OFR2 gives the calcium magnesium sulfide CaMg2S3 (space group P-3m1) an atomic volume of 19 Å³ per atom.
r2SCAN gives the lead mercury sulfide PbHgS2 (space group Pmn2_1) (at 1 gigapascals) an atomic volume of 27 Å³ per atom.
OFR2 gives rock-salt magnesium selenide (space group Fm-3m) an atomic volume of 20 Å³ per atom.
In experiments on LiO (P63/mmc), the volume is 8.47 Å³/atom (diffraction). PET-MAD-S 1.6 (machine-learned potential) gives dilithium peroxide (space group P4_2/mnm) an atomic volume of 10 Å³ per atom.
When Bi2S3 (Pnma) is measured, the volume is 24.91 Å³/atom (diffraction). PET-OMat-S+D3(BJ) (machine-learned potential) predicts that Bi2S3 (space group C2/c) has an atomic volume of 27 Å³ per atom.
HSE06 gives the molybdenum ruthenium silicide MoRu3Si4 (space group R3) an atomic volume of 13 Å³ per atom.
Experimentally, MoF3 (R-3c) has a volume of 14.10 Å³/atom (diffraction). PBE0 predicts that molybdenum(III) fluoride (space group R-3c) (remark: not the ground state) has an atomic volume of 15 Å³ per atom.
PBEsol gives MoGeP (space group P4/nmm) an atomic volume of 15 Å³ per atom.
When PbO (P4/nmm) is measured, the volume is 19.64 Å³/atom (diffraction). r2SCAN+rVV10 gives α-lead monoxide (space group P4/nmm) an atomic volume of 20 Å³ per atom.
PBEsol predicts that MgZn5O6 (space group P-3m1) (-0.5% uniaxial strain along [0001]) has an atomic volume of 10 Å³ per atom.
PBEsol predicts that MgRh2O6 (space group P-31m) has an atomic volume of 11 Å³ per atom.
r2SCAN0 predicts that Pb5ZnSe2Te4 (space group P3m1) has an atomic volume of 40 Å³ per atom.